1. MnCoGe [I4mm, tetragonal]: WC magnetization M 0.99 μ_B/atom [observed: MnCoGe (Pnma): saturation moment per atom = 1.29 μB (polycrystal, 2 K, magnetometry to 7 T)]
2. CrPtF6 [P-1, triclinic]: PBEsol magnetization M 0.25 μ_B/atom
3. V2Co4PtGeSi4 [I4mm, tetragonal], at 5 GPa: PBEsol magnetization M 0.00 μ_B/atom
4. CoPdFe6Pt2Ni6 [Cm, monoclinic]: SOGGA11 magnetization M 1.39 μ_B/atom
5. MnPb4 [Fmmm, orthorhombic], under biaxial strain of -2% in the (001) plane: r2SCAN (remark: not the ground state) magnetization M 0.00 μ_B/atom
6. SrMnBi2 [I-4m2], at 6 GPa: N12 magnetization M 0.00 μ_B/atom
7. BaMn2As2 [I4/mmm, tetragonal]: LDA (VWN) magnetization M 0.00 μ_B/atom
8. Cd3MnS3Se [P4/mmm, tetragonal]: HSE06 (remark: not the ground state) magnetization M 0.62 μ_B/atom
9. MnPtNiGa [F-43m], at 4 GPa: LDA magnetization M 0.99 μ_B/atom
10. PuIr3B2 [P6/mmm, hexagonal], under biaxial strain of +1.6% in the (0001) plane: r2SCAN+SOC magnetization M 0.85 μ_B/atom
11. half-Heusler ErNiBi [F-43m, cubic]: HSEsol magnetization M 1.00 μ_B/atom
12. PuSe [Pm-3m, cubic]: HSE06 magnetization M 3.00 μ_B/atom
13. Mn2Pd3Al [P4mm, tetragonal], collinear AFM, moments changing sign from one (001) plane to the next: MS-PBEl magnetization M 0.03 μ_B/atom
14. Cr2Co [Fd-3m, cubic], at the lattice parameters of Cr2Ru: WC magnetization M 0.21 μ_B/atom
15. V2MoS6 [P-1, triclinic]: rVV10 magnetization M 0.02 μ_B/atom
16. CoPtV2Si4 [Pm, monoclinic]: r2SCAN (remark: doubtful: it relaxed to a cell whose proportions differ from the given one's by over 8%) magnetization M 0.09 μ_B/atom
17. Sc2Co3In [P63/mmc, hexagonal]: WC magnetization M 0.50 μ_B/atom
18. CsCl-type CoSi, under biaxial strain of -3% in the (001) plane: PBEsol magnetization M 0.23 μ_B/atom
19. NaCrHfTe4 [Cm, monoclinic], collinear AFM, moments changing sign from one (010) plane to the next: HSE06 magnetization M 0.00 μ_B/atom
20. wolframite-type NiMoO4, 120° spiral magnetic order: HSE06 magnetization M 0.00 μ_B/atom
21. Co2Cu5Ni5 [C2/m, monoclinic], under biaxial strain of +1.5% in the (001) plane: HSE06 magnetization M 0.66 μ_B/atom
22. IrAl2BiO8 [Cmmm, orthorhombic]: r2SCAN magnetization M 0.16 μ_B/atom
23. MnFe5CoGe [P2/m, monoclinic], P2/m chemical order, 32% hetero-pairs: PBEsol magnetization M 1.87 μ_B/atom
24. LaFeSe3 [Pnma, orthorhombic], collinear AFM, moments changing sign from one (110) plane to the next: r2SCAN magnetization M 0.00 μ_B/atom
25. LiMnBiO [Pmma]: r2SCAN magnetization M 0.00 μ_B/atom
26. Gd2Ni8PbGe [Immm, orthorhombic]: SOGGA magnetization M 1.19 μ_B/atom
27. MnN [I4/mmm, tetragonal]: HSE12 magnetization M 0.00 μ_B/atom
28. Cu2CoAl3 [P4/mmm]: LDA (VWN) magnetization M 0.00 μ_B/atom
29. NbFe2Ni8 [C2/m, monoclinic]: PBEsol magnetization M 0.68 μ_B/atom
30. FePd4Mn4 [C2/m, monoclinic]: PBEsol (remark: not the ground state) magnetization M 2.13 μ_B/atom
31. RbCrVCl6 [P-31c, trigonal], under biaxial strain of +1% in the (0001) plane: HSE06 magnetization M 0.67 μ_B/atom
32. H4FeNBr3 [P63, hexagonal]: r2SCAN magnetization M 0.44 μ_B/atom